Computed values

At the PET-MAD-S 1.6 (machine-learned potential) level, K3Li3PAs in R3m (remark: without LO-TO splitting) shows a highest optical phonon frequency at Γ of 541 1/cm. At the PBE+D3 level, Al2 N1 P1 in #160 (remark: doubtful: the k-mesh, or the interpolation on it, may be too coarse) shows an elastic modulus C<sub>44</sub> of 54.40 GPa. According to HSE06@PBE, willemite-II silicon nitride in #220 has a computed direct band gap of 5.678 eV. In experiments on Si3N4 (γ, spinel, Fd-3m), the band gap is 5.05 eV (direct). According to MACE-MPA-0 (machine-learned potential), Au5Cu3Sn8 in C2/m has a bulk elastic modulus of 73 GPa. According to DFT-r2SCAN, the potassium silver chloride KAg<sub>2</sub>Cl<sub>3</sub> in #71 has a Θ<sub>D</sub> (elastic) of 165.8 K. According to DFT-PBEsol, Ag2CuIn in P3m1 (+1.5% biaxial strain in the (0001) plane) (remark: doubtful: the k-mesh, or the interpolation on it, may be too coarse) has a mean density of states in a window of roughly ±0.2 eV centred on E<sub>F</sub> of 0.310 states/eV per atom. According to DFT-PBEsol, Cd3 S2 Se1 in #119 has a computed electronic band gap of 0.74 eV. According to EAM (force field), the W-Ni compound W<sub>3</sub>Ni<sub>2</sub> in #139 (remark: doubtful: it relaxed to a cell whose proportions differ from the given one's by over 8%) has a lowest optical phonon frequency at Γ (imaginary shown as negative) of 108.5 1/cm. At the PBE+D3(BJ) level, GaS in P63/mmc (started as wurtzite) shows a mean density of states in a window of roughly ±0.2 eV centred on E<sub>F</sub> of 0.367 states/eV per atom, a mean Fermi speed of 6.565 10⁵ m/s and a relative energy vs. the P-6m2 polymorph of 282.9 meV atom⁻¹. At the PBEsol+D3(BJ) level, B1 Ba3 O7 P1 in #186 shows a computed electronic band gap of 3.62 eV. At the rev-vdW-DF2 level, MoWP2I2 in P-6m2, #187 (on the lattice of WMoAs2I2) shows a mean density of states in a window of roughly ±0.2 eV centred on E<sub>F</sub> of 0.945 states/eV per atom. At the AM05 level, Ge1 Pt4 V1 in #187 shows a computed electronic band gap of 0.00 eV. At the PET-OMat-S (machine-learned potential) level, Li2Pt7Pd7 in C2 shows a bulk elastic modulus of 172 GPa. According to PBE+D3(BJ), Cd1 Se1 Sn1 Te1 in #160 has an atomic volume of 32.6 Å^3/atom. At the MACE-MPA-0 (machine-learned potential) level, the indium scandium nitride In<sub>5</sub>ScN<sub>6</sub> in #25 (remark: without LO-TO splitting) shows a highest optical phonon frequency at Γ of 581 1/cm. According to DFT-PBEsol, PtVGeSi in Pm has a smallest first-neighbour distance of platinum of 2.375 angstrom and a first-shell Pt bond distance (max.) of 3.260 angstrom. According to PET-OMat-S (machine-learned potential), ordered Sc<sub>0.5</sub>Al<sub>0.25</sub>Ga<sub>0.25</sub>N in #47 (remark: without LO-TO splitting) has a highest optical phonon frequency at Γ of 690 1/cm. According to DFT-r2SCAN, the zirconium niobium nitride ZrNbN<sub>2</sub> in #187 has a mean density of states in a window of roughly ±0.2 eV centred on E<sub>F</sub> of 0.384 states/eV per atom and a mean Fermi speed of 4.170 10⁵ m/s. At the AM05 level, Pd3Ni4Ge4Si in I4mm shows a mean density of states in a window of roughly ±0.4 eV centred on E<sub>F</sub> of 0.422 states/eV per atom. According to PBE+D3(BJ), O4 Te3 in #47 (at 6 gigapascals) has an atomic volume of 19.4 Å^3/atom. According to DFT-PBE, ideal β-cristobalite germania has an atomic volume of 21.3 Å^3/atom. In experiments on GeO2 (P42/mnm), the volume is 9.26 Å³/atom (diffraction). According to DFT-PBE, HfNbO4 in P-4m2 (-2% biaxial strain in the (001) plane) has an a of 3.507 angstrom, a length of lattice vector c of 5.206 angstrom, a crystal density of 8.699 g/cc, a mean nearest-neighbor separation of 2.030 angstrom, a smallest first-neighbour distance of oxygen of 2.021 angstrom and a first-shell O bond distance (max.) of 2.040 angstrom. According to DFT-PBE, the zirconium tungsten nitride ZrWN<sub>2</sub> in #187 has a crystal density of 9.740 g/cc, a mean nearest-neighbor separation of 2.121 angstrom, an a of 3.673 angstrom, a length of lattice vector c of 4.422 angstrom and a ⟨d⟩ from the W site to its 5 NNs of 2.157 angstrom. According to HSE03, ordered In<sub>0.5</sub>Al<sub>0.5</sub>P in #160 (uniaxial strain ε = +2.4% along [11-20]) has a computed electronic band gap of 1.60 eV. Measurements on In0.5Al0.5P (zincblende random alloy, F-43m) find a smallest direct gap of 2.6 eV (film, low-temperature optical absorption).